| Compound | experimental value | Method | Length of lattice vector a [Å] | Unit-cell parameter c [Å] | Density [g/cc] | Average nearest-neighbor distance [Å] | Shortest interatomic contact [Å] |
|---|---|---|---|---|---|---|---|
| t-ZrO$_{2}$ | a = 3.592, c = 5.179 Å (diffraction), density 6.09 g/cm³ (tetragonal, ceramic, Y2O3-stabilised) | GGA-PBEsol | 3.582 | 5.172 | 6.167 | 2.073 | 2.073 |